Task: estimate the DFT (PBE) result for wurtzite InSb.
Answer: volume 36.2 Å³ per atom
Experimentally, InSb (F-43m) has a volume of 34.12 Å³/atom (diffraction).

Q: What does rev-vdW-DF2 give for a two-dimensional (2D) nanosheet of MoSTe?
A: The mean in-plane Young's modulus of the sheet is 102.3 N/m.

Q: What does r2SCAN meta-GGA give for WMo3S3Se5 [P3m1] (sheared by +3% between the [0001] and [1-100] axes)?
A: The hole mass (harmonic mean over directions) is 1.044 m_e.

Q: What does r2SCAN meta-GGA give for MgAg2 [Fd-3m] (on the lattice of MgCu2) (remark: without LO-TO splitting)?
A: The top optical phonon is 471 cm⁻¹.

Task: estimate the DFT (PBE) result for Sr2HfRuO6 [C2/m] ((001) biaxial strain, ε = +1%).
Answer: volume 13.3 Å³ per atom

Q: What does DFT (PBEsol) give for In2AlAsBi2 [P3m1] (under an applied pressure of 2 GPa)?
A: The density of states within about 0.2 eV of the Fermi level is 0.074 states/eV per atom.

Q: What does WC give for Li4Ru3NiO8 [R-3m]?
A: The net moment is 0.37 μB per atom.

Task: estimate the DFT (PBEsol) result for Sr3Hf2ZrO9 [P-3m1].
Answer: energy of formation -3.44 eV per atom